Simulation summary

Q: What does DFT-HSE06 give for Cd6S5Se [C222]?
A: The calculated bandgap energy is 2.0 eV.

Q: What does LDA (VWN) give for rock-salt BeTe?
A: The calculated bandgap energy is 0.0 eV.
Measurements on BeTe (zincblende, F-43m) find a band gap of 2.7 eV.

Task: estimate the DFT-PBEsol result for F1 S1 Y1 [Pnma, orthorhombic] (on the lattice of LaSF).
Answer: calculated bandgap energy 2.8 eV

Task: estimate the DFT-HSE06 result for B2 Ni1 Y1 [Amm2, orthorhombic] (at 4 GPa).
Answer: calculated bandgap energy 0.0 eV

Q: What does DD-r2SCANH give for Cd1 Mg3 O4 [Cmmm, orthorhombic] (at 10 GPa)?
A: The calculated bandgap energy is 5.6 eV.

Task: estimate the DFT (LDA) result for Eu1 Zn1 [P4/mmm, tetragonal].
Answer: calculated bandgap energy 0.0 eV

Task: estimate the HISS result for K3BiF6 [R3].
Answer: calculated bandgap energy 6.9 eV

Q: What does ωB97X give for Ca1 Cl6 Sb1 Tl1 [P312, trigonal]?
A: The calculated bandgap energy is 8.2 eV.